Calculations on GeTiO4 [P-3m1] (uniaxially strained by +1.5% along [11-20]) with MACE-MPA-0 (machine-learned potential) yield a volume of 23.1 Å³/atom.
With PBEsol, we obtain for ScTaFe4 [P-6m2] (ferromagnetic configuration) a volume of 12.9 Å³/atom.
With PBE, we obtain for Cr2WMoN4 [P3m1] (-3% biaxial strain in the (0001) plane) a density of states within about 0.2 eV of the Fermi level of 0.522 states/eV per atom, an energy relative to the unstrained cell of 39.95 meV/atom and a mean in-plane stress, positive in tension of -24.25 GPa.
With LAK, we obtain for SrSnHf2O6 [P4/mmm] (remark: doubtful: it includes the strain energy of another functional's geometry) a formation energy of -3.21 eV/atom.
Calculations on ScGe2TaO6 [Fm-3m] (P = 16 GPa) with PBE yield a calculated smallest direct gap of 1.875 eV.
Calculations on ordered Hf0.5Zr0.5O2 [Pc] (under biaxial strain of -1.5% in the (001) plane, other dimensions fixed) with PBEsol yield a hole mass (harmonic mean over directions) of 2.111 m_e, an energy relative to the unstrained cell of 9.527 meV/atom and a mean in-plane stress, positive in tension of -9.007 GPa.
With SevenNet-l3i5 (machine-learned potential), we obtain for TaSbO5 [Amm2] (uniaxially strained by -2.4% along [010]) a volume of 14.0 Å³/atom.
Calculations on B2 PdIn with MACE-MPA-0 (machine-learned potential) yield a bulk modulus of 105 GPa.
Calculations on Y2GeSiO7 [Cm] with r2SCAN yield a volume of 13.6 Å³/atom.
Calculations on NbSiC2 [P-3m1] with PET-OMAD-S (machine-learned potential) yield a formation energy of 0.17 eV/atom.
With HSE06@PBE, we obtain for ordered Sn0.5Ge0.5O2 [Cmmm] (uniaxially strained by +1% along [001]) a calculated smallest direct gap of 2.292 eV.
Calculations on AlCu [P6_3/mmc] with PBE yield a formation energy of -0.03 eV/atom. In experiments on AlCu (η2, C2/m), the formation enthalpy is -39.9 kJ/mol.
Calculations on NiSe [P6_3mc] with rev-vdW-DF2 yield a density of 6.159 g/cm³, a mean distance to the nearest neighbour of 2.301 Å, a lattice constant a of 3.610 Å, a lattice constant c of 6.576 Å and a shortest distance from Ni to another atom of 2.301 Å. In the lab, NiSe (phase not stated) shows a density of 7.2 g/cm³ (300 K).
Calculations on CsPt2Se3 [R-3m] (biaxial ε∥ = -1%, (10-10) plane) with LDA yield a volume of 26.6 Å³/atom.
Calculations on NbMoN2 [P-6] (cell parameters taken from HfMoN2) with PBEsol yield a density of states within about 0.4 eV of the Fermi level of 0.565 states/eV per atom.
Calculations on delta-TaN [Fm-3m] with revPBE yield a volume of 10.9 Å³/atom. In the lab, TaN (P6/mmm) shows a volume of 11.31 Å³/atom (diffraction).